Relaxed structures from a DFT study of interstitial Zn in Y2O3 (Ia-3)

They can include metastable forms and reference structures, such as a clean host or a free molecule. Learned potentials proposed many of the starting structures, and made any amorphous part.

A periodic cell (O48Y32Zn), relaxed in r2SCAN with forces of up to 0.16 eV/Å left:
81
Lattice="0 0 -10.6087 0 10.6087 0 10.6087 0 0" pbc="T T T"
Y 7.982 2.306 -10.601
Y 2.639 2.984 -10.606
Y 5.274 5.312 -10.606
Y 2.643 8.355 -10.605
O 3.949 1.453 -9.626
O 6.801 3.929 -9.584
O 9.137 9.177 -9.578
O 1.425 6.79 -9.504
O 1.687 10.022 -9.436
O 9.606 1.467 -9.239
O 1.03 3.863 -9.242
O 9.161 6.255 -9.157
O 6.325 6.789 -9.223
O 4.351 9.118 -9.249
O 6.729 1.031 -9.113
O 3.91 4.285 -9.109
Y 5.353 2.691 -8.33
Y 10.397 7.785 -8.137
Y 3.296 0.079 -8.001
Y 2.287 5.331 -7.953
Y 7.559 5.301 -7.946
Y 8.288 10.526 -7.922
Zn 0.627 10.338 -7.828
Y 10.583 2.735 -7.636
Y 5.291 7.945 -7.594
O 1.57 1.266 -7.012
O 9.2 4.29 -6.784
O 3.881 6.358 -6.789
O 6.602 9.572 -6.772
O 4.365 1.546 -6.666
O 6.34 3.822 -6.68
O 1.001 6.752 -6.637
O 9.23 8.809 -6.585
O 9.116 1.359 -6.341
O 1.468 3.963 -6.33
O 6.714 6.643 -6.331
O 3.824 9.245 -6.33
Y 5.3 0.011 -5.272
Y 2.648 2.324 -5.335
Y 7.932 2.995 -5.302
Y 5.243 5.283 -5.303
Y 10.588 5.284 -5.258
Y 2.61 7.647 -5.323
Y 7.8 8.188 -5.185
Y 10.484 10.533 -5.233
O 6.789 1.39 -4.25
O 1.436 9.225 -4.258
O 3.772 3.927 -4.248
O 9.066 6.625 -4.206
O 1.005 1.47 -4.003
O 9.527 3.787 -3.923
O 4.237 6.812 -3.929
O 6.26 9.16 -3.861
O 3.898 1.071 -3.81
O 6.645 4.261 -3.814
O 1.364 6.343 -3.8
O 9.175 9.517 -3.762
Y 5.282 2.663 -2.987
Y 10.581 7.914 -2.993
Y 2.298 -0.001 -2.685
Y 7.582 0.014 -2.651
Y 2.985 5.321 -2.646
Y 8.262 5.264 -2.625
Y 0.004 2.663 -2.337
Y 5.261 7.956 -2.288
O 9.218 1.07 -1.541
O 1.376 4.272 -1.5
O 6.649 6.342 -1.496
O 3.917 9.587 -1.499
O 6.362 1.518 -1.38
O 4.241 3.816 -1.371
O 9.534 6.788 -1.376
O 1.028 9.084 -1.415
O 1.482 1.402 -1.125
O 9.138 3.918 -1.032
O 3.779 6.693 -1.021
O 6.807 9.226 -1.048
Y 10.571 10.588 -0.124
Y 5.351 0.012 -0.036
Y 0.009 5.333 -0.029
Y 7.93 7.589 -0.01

A periodic cell (O48Y32Zn), relaxed in r2SCAN with forces of up to 0.17 eV/Å left:
81
Lattice="0 0 -10.6087 0 10.6087 0 10.6087 0 0" pbc="T T T"
Y 2.612 2.962 -10.606
Y 2.642 8.272 -10.581
O 3.808 1.361 -9.586
O 6.705 3.964 -9.589
O 1.453 6.618 -9.6
O 9.091 9.229 -9.605
O 9.242 1.825 -9.341
O 1.011 3.815 -9.264
O 6.329 6.78 -9.24
O 4.36 9.077 -9.248
O 6.601 1.041 -9.149
O 3.879 4.248 -9.133
O 9.185 6.3 -9.148
O 1.598 9.277 -8.858
Y 5.283 2.662 -8.325
Y 10.564 7.83 -8.295
Zn 0.519 0.11 -8.082
Y 8.284 0.077 -8.012
Y 2.283 5.268 -7.968
Y 7.564 5.29 -7.975
Y 3.254 10.548 -7.922
Y 10.474 2.728 -7.725
Y 5.346 7.922 -7.596
O 9.181 4.301 -6.795
O 3.906 6.329 -6.815
O 6.725 9.572 -6.808
O 4.337 1.489 -6.667
O 6.32 3.815 -6.699
O 1.021 6.736 -6.688
O 9.63 9.127 -6.682
O 1.595 0.762 -6.574
O 1.446 3.843 -6.392
O 9.115 1.406 -6.326
O 6.804 6.674 -6.34
O 3.917 9.174 -6.3
Y 2.651 2.27 -5.301
Y 7.928 3.011 -5.311
Y 5.274 5.3 -5.317
Y 10.604 5.271 -5.301
Y 2.63 7.616 -5.322
Y 7.982 8.303 -5.327
Y 5.341 10.594 -5.279
Y 10.562 0.022 -5.179
O 6.796 1.38 -4.269
O 3.781 3.924 -4.281
O 9.13 6.688 -4.281
O 1.479 9.216 -4.209
O 1.03 1.516 -3.894
O 9.534 3.816 -3.945
O 4.231 6.792 -3.944
O 6.356 9.084 -3.937
O 3.912 1.021 -3.806
O 6.647 4.265 -3.825
O 1.368 6.332 -3.822
O 9.214 9.537 -3.769
Y 5.266 2.652 -3.023
Y 0.004 7.937 -2.976
Y 2.975 5.292 -2.662
Y 8.258 5.336 -2.693
Y 7.567 10.595 -2.665
Y 2.29 10.602 -2.621
Y 10.569 2.685 -2.324
Y 5.269 7.947 -2.328
O 9.158 1.092 -1.557
O 1.354 4.254 -1.514
O 6.635 6.345 -1.51
O 3.888 9.537 -1.492
O 6.25 1.443 -1.45
O 4.232 3.797 -1.389
O 9.529 6.805 -1.392
O 1 9.131 -1.304
O 9.057 3.974 -1.117
O 3.768 6.679 -1.059
O 6.777 9.212 -1.07
O 1.426 1.377 -1.048
Y 10.454 0.079 -0.085
Y 7.793 2.421 -0.124
Y 5.239 5.319 -0.009
Y 10.573 5.287 -0.04
Y 7.92 7.599 -0.017
Y 5.296 10.594 -0.035

A periodic cell (O48Y32Zn, charge -1, atomic moments summing to 0.7 μB), relaxed in r2SCAN with forces of up to 0.21 eV/Å left:
81
Lattice="0 0 -10.6087 0 10.6087 0 10.6087 0 0" pbc="T T T"
Y 5.34 0.004 -10.597
Y 2.662 8.331 -10.594
Y 2.666 3.039 -10.519
O 4.003 1.438 -9.618
O 6.817 3.946 -9.572
O 1.509 6.734 -9.553
Zn 1.125 1.128 -9.488
O 9.015 9.166 -9.492
O 9.558 1.419 -9.317
O 0.998 4.003 -9.176
O 6.336 6.813 -9.24
O 4.247 9.156 -9.2
O 1.298 9.559 -9.197
O 6.735 1.06 -9.104
O 3.931 4.295 -9.095
O 9.231 6.361 -9.135
Y 5.354 2.671 -8.31
Y 10.6 7.969 -8.292
Y 8.332 0.021 -7.951
Y 3.039 0.096 -7.95
Y 7.631 5.329 -7.964
Y 2.304 5.355 -7.942
Y 0.096 2.666 -7.574
Y 5.305 7.977 -7.611
O 9.243 4.293 -6.795
O 3.936 6.373 -6.778
O 6.689 9.586 -6.802
O 4.295 1.518 -6.683
O 6.372 3.835 -6.678
O 1.043 6.819 -6.667
O 9.581 9.129 -6.677
O 1.439 0.998 -6.612
O 9.158 1.414 -6.365
O 6.794 6.694 -6.361
O 1.518 3.932 -6.319
O 3.82 9.243 -6.321
Y 0.005 0.017 -5.275
Y 5.316 0.004 -5.302
Y 2.672 2.304 -5.26
Y 7.977 3.004 -5.309
Y 0.004 5.313 -5.298
Y 5.314 5.314 -5.3
Y 2.651 7.632 -5.284
Y 7.953 8.31 -5.331
O 6.813 1.374 -4.279
O 9.094 6.675 -4.285
O 1.478 9.23 -4.254
O 3.836 3.937 -4.241
O 1.062 1.51 -3.88
O 9.587 3.813 -3.926
O 4.253 6.795 -3.92
O 6.33 9.093 -3.94
O 9.198 9.574 -3.89
O 3.948 1.043 -3.796
O 6.695 4.254 -3.82
O 1.374 6.335 -3.801
Y 5.33 2.651 -2.983
Y 10.541 7.966 -3.011
Y 8.311 5.283 -2.66
Y 3.004 5.306 -2.636
Y 7.603 10.541 -2.649
Y 2.323 10.598 -2.646
Y 0.02 2.662 -2.283
Y 5.284 7.954 -2.304
O 9.164 1.122 -1.599
O 1.414 4.248 -1.458
O 6.675 6.329 -1.521
O 3.937 9.582 -1.484
O 6.36 1.478 -1.384
O 4.293 3.819 -1.372
O 9.574 6.725 -1.415
O 1.122 9.016 -1.449
O 1.42 1.298 -1.058
O 9.131 3.936 -1.032
O 3.814 6.689 -1.027
O 6.726 9.199 -1.04
Y 10.234 10.234 -0.381
Y 7.967 7.603 -0.073
Y 7.968 2.322 -0.015
Y 0.018 5.34 -0.002
Y 5.312 5.316 -0.001

A periodic cell (O48Y32Zn, charge +1, atomic moments summing to 0.8 μB), relaxed in r2SCAN with forces of up to 0.20 eV/Å left:
81
Lattice="0 0 -10.6087 0 10.6087 0 10.6087 0 0" pbc="T T T"
Y 7.98 2.297 -10.597
Y 2.631 2.982 -10.603
O 3.862 1.395 -9.591
O 6.812 3.916 -9.573
O 1.473 6.73 -9.551
O 9.106 9.209 -9.581
O 9.73 1.404 -9.205
O 1.024 3.855 -9.226
O 6.324 6.785 -9.226
O 4.298 9.118 -9.241
O 1.456 9.668 -9.219
O 6.719 1.046 -9.12
O 3.913 4.261 -9.113
O 9.211 6.319 -9.115
Y 5.323 2.674 -8.316
Y 10.542 7.883 -8.269
Y 3.187 0.016 -7.97
Zn 0.34 0.08 -8.027
Y 2.308 5.33 -7.96
Y 7.573 5.318 -7.95
Y 8.214 10.538 -7.914
Y 10.566 2.83 -7.588
Y 5.287 7.929 -7.599
O 1.463 1.178 -6.915
O 9.191 4.321 -6.766
O 3.902 6.347 -6.785
O 6.621 9.546 -6.769
O 4.3 1.504 -6.68
O 6.333 3.816 -6.683
O 1.027 6.798 -6.676
O 9.401 8.938 -6.6
O 9.093 1.387 -6.352
O 1.472 3.964 -6.333
O 6.748 6.663 -6.335
O 3.808 9.23 -6.338
Y 5.29 0 -5.273
Y 2.657 2.332 -5.309
Y 7.928 3.006 -5.29
Y 5.274 5.294 -5.294
Y 10.59 5.331 -5.272
Y 2.634 7.621 -5.302
Y 7.87 8.234 -5.239
Y 10.512 10.578 -5.239
O 6.779 1.384 -4.258
O 3.789 3.924 -4.253
O 1.451 9.237 -4.283
O 9.083 6.658 -4.22
O 1.024 1.486 -3.974
O 9.551 3.808 -3.924
O 4.246 6.8 -3.919
O 6.299 9.136 -3.891
O 3.909 1.064 -3.813
O 6.66 4.262 -3.802
O 1.37 6.346 -3.803
O 9.2 9.556 -3.769
Y 5.292 2.663 -2.983
Y 10.591 7.924 -3.006
Y 7.57 0.008 -2.658
Y 2.317 10.604 -2.69
Y 2.991 5.305 -2.644
Y 8.279 5.28 -2.629
Y 0.006 2.67 -2.331
Y 5.292 7.945 -2.297
O 9.208 1.063 -1.532
O 1.374 4.257 -1.493
O 6.666 6.336 -1.488
O 3.929 9.576 -1.501
O 6.366 1.521 -1.364
O 4.238 3.8 -1.369
O 9.549 6.8 -1.372
O 1.065 9.069 -1.423
O 1.475 1.354 -1.083
O 9.13 3.914 -1.025
O 3.803 6.677 -1.03
O 6.802 9.23 -1.042
Y 10.544 10.532 -0.213
Y 5.325 0.008 -0.028
Y 0.005 5.325 -0.021
Y 5.292 5.287 -0.004
Y 7.93 7.593 0
Y 2.675 8.302 -0.021
